Computed values

PBEsol run on Li2LuMnSe4 (P2/m) finished: net moment = 0.5 μB per atom
LDA run on Pu₃Si₂ (P4/mbm) finished: net moment = 3.2 μB per atom
AM05+SOC run on UAsTe (P4/nmm), +1.5% biaxial strain in the (001) plane finished: net moment = 0.6 μB per atom [experiment: unstrained UAsTe (I4/mmm): saturation moment per atom = 0.43 μB (magnetization)]
PBEsol run on ZrVFe2Ir2Ga2 (P-4m2) finished: net moment = 0.1 μB per atom